Simulation summary

Within PET-OMat-S (machine-learned potential), Rh2In2Sn (P-3m1) is found to have a ΔEf of -0.40 eV atom⁻¹.

Experimentally, MnTe2 (Pa-3) has a volume of 27.89 Å³/atom (diffraction). Within rVV10, MnTe2 (P63/mmc) (remark: not the ground state) is found to have an average volume per atom of 27.0 Å³ per atom.

Within PET-OMAD-S (machine-learned potential), BaPtS (P63/mmc) is found to have an average volume per atom of 22.9 Å³ per atom.

Lu3CuO6 (P-1) was studied in PBEsol, where its ΔEf equals -2.84 eV atom⁻¹.

CsPbO6I (P312) was studied in PBEsol, where its calculated E_gap equals 1.61 eV.

Measurements on unstrained BaNb2O6 (P21/c) find a volume of 13.86 Å³/atom (diffraction). Within r2SCAN, BaNb2O6 (C2/m) (-0.8% [001] uniaxial strain) is found to have an average volume per atom of 15.6 Å³ per atom.

Within HSE06, Li3N (Pm-3m) (-2% [001] uniaxial strain) is found to have a calculated lowest direct bandgap of 2.559 eV.

Experimentally, BaO2 (I4/mmm) has a static permittivity of 10.7 (298 K, at 2 MHz). tetragonal BaO2 was studied in PBEsol, where its static relative permittivity equals 15.9.

Within PBEsol, CdIrF6 (R-3) is found to have a ΔEf of -1.71 eV atom⁻¹.

Within PBEsol, Hf6Al3CN2 (C2/m) is found to have a near-Fermi-level density of states (DOS, window half-width ≈ 0.4 eV) of 0.319 states/eV per atom.

ordered FeSi0.5Ge0.5 (P4/mmm) was studied in PBEsol, where its compression modulus equals 233 GPa.

Within PBEsol, Cs3Au2I (Immm) is found to have a ΔEf of -0.64 eV atom⁻¹.